Relaxed structures from a DFT study of 2H-MoTe2 (P63/mmc) with Os on 4.17% of the Mo sites (5.4×10²⁰ cm⁻³); bulk layered crystal, periodic array of neutral dopants, at the undoped r2SCAN+rVV10 lattice

They can include metastable forms, forms that only their symmetry keeps from distorting, and reference structures, such as a clean host or a free molecule. Many lattices were held, and may come from another functional.

A doped cell (23 Mo, 1 Os and 48 Te atoms, net moment 1.8 μB), relaxed in r2SCAN+rVV10 on the undoped crystal's lattice:
72
Lattice="0 12.2706 0 -10.6266 6.1353 0 0 0 14.1809" pbc="T T T"
Te -7.07 4.082 1.733
Te -3.55 4.095 1.742
Te -5.299 7.149 1.733
Te -1.771 7.174 1.733
Te -7.077 10.23 1.742
Te -3.557 10.218 1.733
Te 0 10.216 1.742
Te -8.856 13.31 1.733
Te -5.327 13.285 1.733
Te -1.763 1.027 1.814
Te 0 4.081 1.814
Te -8.864 7.163 1.814
Os 0 2.045 3.545
Mo -5.32 5.117 3.545
Mo -1.815 5.163 3.545
Mo -7.019 8.194 3.545
Mo -3.542 8.18 3.545
Mo 0 8.172 3.545
Mo -1.792 11.185 3.545
Mo -8.811 11.298 3.545
Mo -5.306 11.252 3.545
Mo -7.084 14.316 3.545
Mo -3.607 14.329 3.545
Mo -8.834 17.32 3.545
Te -1.763 1.027 5.277
Te -3.55 4.095 5.348
Te 0 4.081 5.277
Te -8.864 7.163 5.277
Te -7.077 10.23 5.348
Te 0 10.216 5.348
Te -7.07 4.082 5.358
Te -5.299 7.149 5.358
Te -1.771 7.174 5.358
Te -3.557 10.218 5.358
Te -8.856 13.31 5.358
Te -5.327 13.285 5.358
Te -3.54 2.044 8.838
Te 0 2.045 8.837
Te -8.856 5.115 8.838
Te -5.313 5.113 8.84
Te -1.769 5.111 8.838
Te -7.087 8.18 8.838
Te -3.542 8.18 8.841
Te 0 8.181 8.84
Te -8.857 11.247 8.838
Te -5.314 11.248 8.84
Te -1.771 11.25 8.838
Te -7.084 14.316 8.841
Mo -1.769 1.024 10.636
Mo -7.086 4.092 10.636
Mo -3.541 4.089 10.636
Mo 0 4.088 10.636
Mo -8.858 7.159 10.636
Mo -5.315 7.158 10.636
Mo -1.77 7.156 10.636
Mo -7.086 10.225 10.636
Mo -3.541 10.227 10.636
Mo 0 10.227 10.636
Mo -8.856 13.291 10.636
Mo -5.311 13.293 10.636
Te -3.54 2.044 12.434
Te 0 2.045 12.434
Te -8.856 5.115 12.434
Te -5.313 5.113 12.431
Te -1.769 5.111 12.434
Te -7.087 8.18 12.434
Te -3.542 8.18 12.43
Te 0 8.181 12.431
Te -8.857 11.247 12.434
Te -5.314 11.248 12.431
Te -1.771 11.25 12.434
Te -7.084 14.316 12.43

A doped cell (23 Mo, 1 Os and 48 Te atoms), relaxed in r2SCAN+rVV10 on the undoped crystal's lattice:
72
Lattice="0 12.2706 0 -10.6266 6.1353 0 0 0 14.1809" pbc="T T T"
Te -7.106 4.123 1.72
Te -5.286 7.136 1.718
Te -1.744 7.107 1.72
Te -7.039 10.241 1.707
Te -1.867 13.228 1.67
Te -8.853 13.313 1.719
Te -3.554 4.076 1.759
Te -3.543 10.174 1.77
Te -0.009 10.208 1.758
Te -5.35 13.303 1.769
Te -8.907 7.255 1.89
Te -10.559 10.116 1.889
Os -0.303 1.861 3.544
Mo -5.35 5.113 3.543
Mo -1.786 5.107 3.544
Mo -3.503 8.094 3.544
Mo -0.011 8.135 3.544
Mo -6.933 8.262 3.544
Mo -5.321 11.234 3.543
Mo -8.701 11.322 3.544
Mo -1.791 11.268 3.544
Mo -3.528 14.272 3.543
Mo -7.13 14.377 3.543
Mo -8.86 17.356 3.545
Te -8.907 7.257 5.198
Te -10.558 10.116 5.199
Te -3.554 4.075 5.328
Te -3.543 10.174 5.317
Te -0.01 10.207 5.33
Te -5.35 13.303 5.318
Te -7.105 4.123 5.368
Te -5.286 7.135 5.369
Te -1.744 7.107 5.368
Te -7.039 10.242 5.38
Te -1.867 13.228 5.417
Te -8.853 13.313 5.368
Te -0.003 2.044 8.836
Te -8.859 5.118 8.833
Te -5.314 5.112 8.84
Te -1.768 5.108 8.834
Te -7.088 8.18 8.837
Te -3.543 8.178 8.838
Te -0.001 8.18 8.84
Te -8.858 11.246 8.837
Te -5.312 11.249 8.837
Te -1.773 11.244 8.839
Te -7.087 14.317 8.839
Te -3.546 14.316 8.839
Mo -7.09 4.093 10.634
Mo -3.54 4.091 10.634
Mo -0.002 4.086 10.634
Mo -8.86 7.158 10.634
Mo -5.316 7.158 10.634
Mo -1.772 7.152 10.634
Mo -7.084 10.226 10.634
Mo -3.544 10.223 10.634
Mo -8.857 13.291 10.634
Mo -5.316 13.293 10.634
Mo -1.773 13.292 10.634
Mo -10.625 16.363 10.634
Te -0.003 2.044 12.433
Te -8.859 5.118 12.435
Te -5.314 5.112 12.428
Te -1.768 5.108 12.435
Te -7.088 8.18 12.431
Te -3.543 8.178 12.43
Te -0.001 8.18 12.428
Te -8.858 11.246 12.431
Te -5.312 11.249 12.431
Te -1.773 11.244 12.429
Te -7.087 14.317 12.43
Te -3.546 14.316 12.43
